Simulation summary

Within GGA-PBE, α-NaFeO2-type NiLiO₂ (in the LiMoO₂ lattice) is found to have a DOS at E_F of 0.490 states/eV per atom, a mean Fermi velocity ⟨v_F⟩ of 2.111 10⁵ m/s, a spin polarisation near the Fermi level of 100 % and a max. atomic spin moment m_s of 0.815 Bohr magnetons.

When unstrained NbTe2 (C2/m) is measured, the band gap is 0 eV (a metal, no gap). Within optB88-vdW, monoclinic NbTe₂ ((001) plane strained biaxially by +1.6%) is found to have a calculated VBM–CBM gap of 0.00 eV.

Within HSE, FeTeSe in Pmn21 is found to have a calculated direct band gap of 1.718 eV.

sodium vanadium oxide (Na₃VO₄) in I4̄2m ((001) plane strained biaxially by +1.6%) was studied in GGA-PBEsol, where its strain energy equals 1.032 meV atom⁻¹ and its average in-plane stress (tensile positive) equals 0.762 GPa.

the Ta-Nb-W compound TaNbW₂ in F4̄3m was studied in PET-OMAD-S (machine-learned potential), where its E_form equals -0.05 eV per atom.

titanium vanadium oxide (TiVO₄) in I4̄m2 ((001) plane strained biaxially by +2.4%) was studied in r²SCAN, where its total magnetic moment per atom equals 0.17 μB per atom.

mercury zinc sulfide (Hg₃Zn₅S₈) in P3m1 ((0001) plane strained biaxially by +1%) was studied in AM05, where its atomic volume equals 22.2 A^3/atom.

Within GGA-PBE, the Zr-Co-Sn compound Zr₁₈Co₅Sn₄ in Pm is found to have a lattice parameter a of 7.966 angstrom, a unit-cell edge length b of 3.394 angstrom, a c-axis length of 21.03 angstrom and a lattice parameter β (conventional cell) of 100.9 °.

Within GW (G₀W₀@LDA), silver tantalum oxide (AgTaO₃) in Pm3̄m (in the KTaO₃ lattice) is found to have a calculated direct band gap of 3.832 eV.

Li₃NaH₈N₄ in C2 (P = 4.5 GPa) was studied in r²SCAN (remark: without LO-TO splitting), where its highest Γ-point phonon frequency equals 3527 1/cm.

cesium potassium manganese fluoride (CsK₂Mn₂F₉) in P6̄2c was studied in PBE+U, where its E_form equals -2.86 eV per atom.

Within GW (G₀W₀@PBE), indium aluminum oxide (InAlO₃) in R32 is found to have a calculated direct band gap of 4.864 eV.

the Mn-Co-Ni compound MnCoNi₂ in Pmmm (uniaxial strain ∥ [100]: -1.2%) was studied in PET-OMat-S (machine-learned potential), where its strain energy equals 0.847 meV atom⁻¹ and its stress along the uniaxial loading direction (positive for tension) equals -2.067 GPa.

lithium niobium selenide (Li₂NbSe₂) in P4̄m2 (in the Li₂CrSe₂ lattice) was studied in SevenNet-0 (machine-learned potential), where its lowest ω_opt(Γ) (< 0 if imaginary) equals 56.33 1/cm.

Within PET-OMAD-S (machine-learned potential), Zn3S2Te in P3m1 (-1% biaxial strain in the (0001) plane) is found to have a strain energy of 1.826 meV atom⁻¹ and an average in-plane stress (tensile positive) of -1.353 GPa.

In the lab, Ba2ZrTiO6 (alloy, Pm-3m) shows a band gap of 3.3 eV (diffuse reflectance). barium zirconium titanium oxide (Ba₂ZrTiO₆) in P4/mmm was studied in r²SCAN, where its calculated VBM–CBM gap equals 2.36 eV.